DFT results

formula & symmetry & system & theory & remark & result & experiment \\
\hline
trigonal Mg₂PbCl₆ & P-31m, #162 & (0001) biaxial strain, ε = -1.5% & HSE06 hybrid DFT & - & unit-cell edge length a 6.399 Å; c-axis lattice parameter 6.367 Å; mass per unit volume 3.446 g/cm^3; mean nearest-neighbour distance 2.538 Å; smallest first-neighbour distance of magnesium 2.491 Å; longest Mg–neighbour distance in the first coordination sphere 2.491 Å & - \\
monoclinic FeCo₂Pt₄Ni & P2/m, #10 & - & PET-OMat-S (machine-learned potential) & without LO-TO splitting & highest phonon wavenumber at q = 0 (without LO–TO splitting) 257 1/cm & - \\
tetragonal In₂GaTe₂S & P4mm, #99 & P = 4 GPa & r²SCAN+D3(BJ) & - & unit-cell edge length a 3.595 Å; c-axis lattice parameter 11.98 Å; mass per unit volume 6.291 g/cm^3; mean nearest-neighbour distance 2.794 Å; smallest first-neighbour distance of tellurium 2.771 Å; longest Te–neighbour distance in the first coordination sphere 3.049 Å & - \\
CaAl2Te4 & I422 & +2% biaxial strain in the (110) plane & HSE06 hybrid DFT & - & strain perpendicular to the (110) plane -1.134 % & - \\
orthorhombic Ag₂CdGeS₂Se₂ & Fmm2, #42 & - & MACE-MPA-0+D3(BJ) (machine-learned potential) & - & B_0 55 GPa & - \\
CaPb2Te3 & Immm & -1% uniaxial strain along [010] & r2SCAN meta-GGA & - & longest Ca–neighbour distance in the first coordination sphere 3.216 Å; mean transverse normal strain 0.082 % & - \\
orthorhombic ZrPdGe & Pnma, #62 & - & OFR2 & - & volume 16.9 Å³/atom & - \\
rhombohedral Co & R-3m, #166 & - & r2SCAN meta-GGA & - & B_0 219 GPa & Co (hexagonal, P63/mmc): bulk modulus 190.1 GPa (single crystal, from elastic constants) \\
tetragonal AgPd₂Zn & P4/mmm, #123 & relaxed from Cmmm & rMS-RPBEl & - & formation energy from the elements -0.28 eV per atom & - \\
monoclinic Ni₄Mo₃WSe₁₆ & C2, #5 & - & LAK & - & calculated VBM–CBM gap 0.00 eV & - \\
Zr2Hf2S7Se & Cm & at 4 GPa & DFT (PBEsol) & - & volume 21.0 Å³/atom & - \\
orthorhombic CaCu₃PdZn₂ & Fmm2, #42 & (001) biaxial strain, ε = -0.8% & DFT (PBEsol) & - & volume 14.7 Å³/atom & - \\
Ta2IrCo3Ni2 & Cmmm & - & vdW-DF-cx & - & net magnetic moment μ 0.17 μ_B/atom & - \\
orthorhombic Ca₂MgTe₃ & Immm, #71 & - & PET-OMAD-S (machine-learned potential) & - & B_0 42 GPa & - \\
Ir2NiCuAl6 & Amm2 & - & DFT (PBEsol) & - & formation energy from the elements -0.56 eV per atom & - \\
PdNi2Sn & P4/mmm & - & PET-OMat-S (machine-learned potential) & - & second-order elastic constant C44 85.54 GPa; VRH Poisson's ratio 0.323; polycrystalline longitudinal sound velocity 4.915 km/s; transverse acoustic velocity v_T in polycrystalline form 2.511 km/s; Θ_D (elastic) 346.2 K & - \\
orthorhombic Mg₂CdY₃Cu₃ & Amm2, #38 & (001) biaxial strain, ε = -0.75% & HSE06 hybrid DFT & - & volume 21.3 Å³/atom & - \\
rhombohedral Zr₂VCr₂N₅ & R3m, #160 & using the Ti₂VCr₂N₅ cell parameters & DFT (PBEsol) & - & mean nearest-neighbour distance 2.029 Å; mean distance between the zirconium site and the 6 closest atoms 2.165 Å & - \\
hexagonal Mo₃InO₉ & P6mm, #183 & +3.6% [0001] uniaxial strain & PBEsol+DMFT & - & largest persistent d-electron local moment in the paramagnet 0.291 Bohr magnetons; highest instantaneous on-site magnetic moment of the d electrons 1.574 Bohr magnetons; QP mass enhancement 1.383 & - \\
orthorhombic Fe₂Co & Cmcm, #63 & - & MEAM (force field) & - & volume 11.6 Å³/atom & - \\
monoclinic C₁₄H₂₄CoN₂O₁₅As₄ & C2/c, #15 & - & r²SCAN+rVV10 & - & mass per unit volume 2.272 g/cm^3; mean nearest-neighbour distance 1.192 Å; conventional unit-cell parameter β 90.19 degrees; mean distance between the arsenic site and the 3 closest atoms 1.693 Å & - \\
hexagonal Nb₄Al₃ & P6/mmm, #191 & - & RPA@r²SCAN & doubtful: it includes the strain energy of another functional's geometry & formation energy from the elements -0.29 eV per atom & - \\
trigonal Mg₅ZnSe₃Te₃ & P3m1, #156 & - & DFT (PBEsol) & - & volume 28.8 Å³/atom & - \\
triclinic C₁₈H₁₄O₂Se₂ & P-1, #2 & - & DFT-LDA & doubtful: it includes the strain energy of another functional's geometry & formation energy from the elements -0.01 eV per atom & - \\
monoclinic YCuTe₂ & C2/m, #12 & - & HSE06 hybrid DFT & - & calculated VBM–CBM gap 1.18 eV & YCuTe2 (low-temperature trigonal, P-3m1): band gap 0.6 eV (ceramic) \\
rhombohedral ScCuSO & R3m, #160 & - & DFT (PBEsol) & - & B_0 103 GPa & - \\
tetragonal Ir₂NiSn & P4/mmm, #123 & - & HISS & - & density of electronic states g(E) within roughly 0.2 eV on either side of the Fermi level 0.385 states/eV per atom; mean carrier speed at the Fermi energy 4.668 10⁵ m/s & - \\
tetragonal Cs₂TeAt₆ & I4/mmm, #139 & - & HSE06 hybrid DFT & - & calculated VBM–CBM gap 1.48 eV & - \\
monoclinic Zr₂S₂SeTe & P2₁/m, #11 & - & DFT (PBEsol) & - & density of electronic states g(E) within roughly 0.4 eV on either side of the Fermi level 0.211 states/eV per atom & - \\
monoclinic PbSi₇C₂ & Cm, #8 & - & DFT (PBEsol) & - & formation energy from the elements 0.35 eV per atom & - \\
Cs2TlCl5 & I4mm & +1.5% uniaxial strain along [110], other dimensions held & HLE16 & - & calculated lowest direct bandgap 2.879 eV & - \\
tetragonal TaGeBi & P4/nmm, #129 & using the TaGeSb cell parameters & DFT-LDA & - & density of electronic states g(E) within roughly 0.2 eV on either side of the Fermi level 0.306 states/eV per atom & - \\